Calculated properties

As measured, AuCu (P4/mmm) has a formation enthalpy of -18 kJ/mol, or -0.091 eV/atom.
Task: estimate the OFR2 result for AuCu (space group Pm-3m).
Answer: formation energy per atom -0.04 eV/atom

Q: What does PET-OMat-S (machine-learned potential) give for trigonal MgCdHgS3 (space group P3m1, no. 156)?
A: The lowest Γ-point phonon frequency excluding acoustic modes (imaginary reported as negative) is 29.64 cm-1.

Task: estimate the N12 result for tetragonal Ag2ZnZrTe4 (space group I-4, no. 82).
Answer: volume per atom 31.6 Å^3/atom

Experiment gives TiO (P-62m) a = 4.994, c = 2.877 Å (single crystal, X-ray diffraction). Experiment gives TiO (cubic, Fm-3m) a density of 4.93 g/cm³.
Q: What does r2SCAN meta-GGA give for ε-TiO?
A: The lattice constant a is 4.978 Å, the unit-cell edge length c is 2.868 Å, the calculated density is 5.170 g/cm^3 and the nearest-neighbor distance averaged over all atoms is 2.008 Å.

Q: What does PET-OMat-S (machine-learned potential) give for Ag4SiGeS6 (space group Cm)?
A: The bulk modulus B is 52 GPa.

Task: estimate the r2SCAN+D3(BJ) result for rhombohedral LaH2I (space group R-3m, no. 166) (+4.5% [11-20]/[1-100] shear strain).
Answer: nearest-neighbor distance averaged over all atoms 2.592 Å, shortest bond length from H to its first coordination sphere 2.353 Å and longest H–neighbour distance in the first coordination sphere 2.829 Å

Task: estimate the PET-OMat-S (machine-learned potential) result for MgNiPd2 (space group P4/mmm).
Answer: Hill shear modulus 36.51 GPa, Young's modulus (Voigt–Reuss–Hill average) 100.1 GPa, elastic stiffness coefficient c11 220.2 GPa, elastic stiffness coefficient c12 54.72 GPa, elastic stiffness coefficient c13 124.9 GPa and elastic stiffness coefficient c33 128.1 GPa

Q: What does DFT-LDA give for hexagonal SnGe (space group P-6m2, no. 187) (uniaxially strained by +1.5% along [0001], zero transverse strain)?
A: The D(E) averaged from about 0.2 eV below to about 0.2 eV above E_F is 0.042 states/eV per atom, the strain energy is 2.432 meV/atom and the uniaxial stress (tension positive) is 1.876 GPa.